{"formula": "AsKLiRb", "sg": "F-43m, No. 216", "xc": "GGA-PBEsol", "density of states within about 0.2 eV of the Fermi energy [states/eV per atom]": 0.804, "mean Fermi velocity ⟨v_F⟩ [10⁵ m/s]": 0.793}
{"formula": "CaNiMnGe2", "sg": "I-4m2", "xc": "HSE06 hybrid DFT", "magnetization M [μ_B/atom]": 0.81}
{"formula": "Ga3AlPSb3", "sg": "Cm", "xc": "GGA-PBEsol", "bulk modulus [GPa]": 58}
{"formula": "N3Nb2Zr", "sg": "P-6m2, No. 187", "xc": "r2SCAN meta-GGA", "E_f [eV atom⁻¹]": -1.48}
{"formula": "MgN2Ti3", "sg": "P63/mmc, No. 194", "xc": "GGA-PBEsol", "theoretical band gap E_g [eV]": 0.00}
{"formula": "ordered Zn0.5Hg0.5TiO3", "sg": "R3, No. 146", "case": "uniaxially strained by +2.4% along [0001]", "xc": "GGA-PBEsol", "ε_s": 31.6}
{"formula": "RuTa3", "sg": "Pm-3n, No. 223", "xc": "DFT-LDA", "V/N [Å³/atom]": 16.3}
{"formula": "Y3NiZn2Al3", "sg": "P-62m", "xc": "r2SCAN+rVV10", "theoretical band gap E_g [eV]": 0.00}
{"formula": "rhombohedral Al4C3", "sg": "R-3m, No. 166", "case": "-2% (10-10) biaxial strain", "xc": "r2SCAN meta-GGA", "V/N [Å³/atom]": 11.1, "expt.": "unstrained Al4C3 (R-3m): volume 11.42 Å³/atom (diffraction)"}
{"formula": "ordered Ba2ZnSb1.5P0.5", "sg": "Cm, No. 8", "xc": "HSE06 hybrid DFT", "V/N [Å³/atom]": 34.3}
{"formula": "Ca2LaSc", "sg": "P4mm, No. 99", "case": "fixed Ca2LaY cell", "xc": "rMS-RPBEl", "density of states within about 0.2 eV of the Fermi energy [states/eV per atom]": 1.429, "mean Fermi velocity ⟨v_F⟩ [10⁵ m/s]": 1.245}
{"formula": "AgAs2Ba2Li", "sg": "P-6m2, No. 187", "xc": "PBE0-1/3", "theoretical band gap E_g [eV]": 2.16}
{"formula": "Pt3Sn2Sr", "sg": "P6/mmm, No. 191", "xc": "optB88-vdW", "density of states within about 0.2 eV of the Fermi energy [states/eV per atom]": 0.706}
{"formula": "ordered SrLaAgSe1.5S1.5", "sg": "Cm, No. 8", "xc": "r2SCAN meta-GGA", "remark": "doubtful", "hole effective mass m_h* harmonically averaged over directions [m₀]": 0.586}
{"formula": "CuLaNiSc", "sg": "Amm2, No. 38", "xc": "GGA-PBEsol", "E_f [eV atom⁻¹]": -0.24}
{"formula": "HfSnO", "sg": "P3m1", "xc": "MACE-MPA-0 (machine-learned potential)", "remark": "doubtful: it relaxed to a cell whose proportions differ from the given one's by over 8%", "stiffness matrix element C11 [GPa]": 131.7, "stiffness matrix element C12 [GPa]": 62.98, "stiffness matrix element C13 [GPa]": 42.39, "stiffness matrix element C33 [GPa]": 45.55, "stiffness matrix element C44 [GPa]": 0.72}
{"formula": "HfO8Zn6", "sg": "Fm-3m, No. 225", "xc": "DFT-LDA", "hole effective mass m_h* harmonically averaged over directions [m₀]": 0.860}
{"formula": "SrCa2TeO6", "sg": "R-3", "xc": "GGA-PBEsol", "V/N [Å³/atom]": 14.2}
{"formula": "AsCdSbSr2", "sg": "Cmc21, No. 36", "xc": "r2SCAN meta-GGA", "remark": "without LO-TO splitting", "maximum zone-center phonon frequency (no LO-TO splitting) [cm-1]": 166}
{"formula": "Cu5Sn", "sg": "R32, No. 155", "xc": "HSEsol", "lowest zone-centre optic mode frequency (negative when imaginary) [cm-1]": 86.73}
{"formula": "Ti3WCu2", "sg": "P4/mmm", "xc": "r2SCAN meta-GGA", "density [g/cm^3]": 8.442, "mean nearest-neighbour (NN) spacing [angstrom]": 2.668, "unit-cell parameter a [angstrom]": 3.154, "lattice constant c [angstrom]": 8.990, "⟨d⟩ from the Cu site to its 14 NNs [angstrom]": 2.861}
{"formula": "NbRh3", "sg": "Pm-3m", "case": "-3% biaxial strain in the (110) plane", "xc": "HSE06 hybrid DFT", "lowest zone-centre optic mode frequency (negative when imaginary) [cm-1]": 137.5}
{"formula": "Ca4N2Se", "sg": "Cmcm, No. 63", "xc": "r2SCAN+rVV10", "remark": "doubtful: it includes the strain energy of another functional's geometry", "E_f [eV atom⁻¹]": -1.36}
{"formula": "SrLiSb", "sg": "P-6m2", "case": "on the lattice of SrLiBi", "xc": "HISS+SOC", "remark": "without LO-TO splitting", "maximum zone-center phonon frequency (no LO-TO splitting) [cm-1]": 356}